First-principles data

Crystal & Space group & Functional & Calculated E$_{g}$ [eV] & experiment \\
\hline
SnSe$_{2}$ & P2$_{1}$/c & HSE06 & 2.33 & SnSe2 (trigonal, P-3m1): band gap = 0.97 eV \\
Cu2ZnSiSe4 & I-42m & HSE06 & 1.57 & Cu2ZnSiSe4 (wurtz-stannite, Pmn21): band gap = 2.2 eV (300 K, indirect) \\
Tl$_{24}$Mg$_{3}$SnCl$_{32}$ & Pm-3m & HSEsol & 3.13 & - \\
Tl$_{2}$CdGeSe$_{4}$ & I-42m & QSGW & 1.92 & band gap = 1.52 eV (polycrystal, 300 K, optical absorption) \\
V$_{6}$MnGa & R-3m & r2SCAN & 0.00 & - \\
LaPd3S4 & Pm-3n & HSE06 & 0.00 & - \\
MgCN2 & I-42d & HSE06 & 5.52 & - \\
AgScSe$_{2}$ & P-3m1 & HSE06 & 1.53 & - \\
double perovskite NaLaMgTeO$_{6}$ & - & HSE06+D3 & 5.13 & - \\
Sr$_{3}$Bi$_{2}$Te$_{2}$S$_{4}$ & R-3m & r2SCAN+rVV10 & 1.32 & - \\
wurtzite CdS & - & HSE06 & 2.20 & band gap = 2.42 eV (bulk) \\
AgPb$_{11}$Sn$_{4}$Te$_{16}$ & P1 & HSEsol & 0.00 & - \\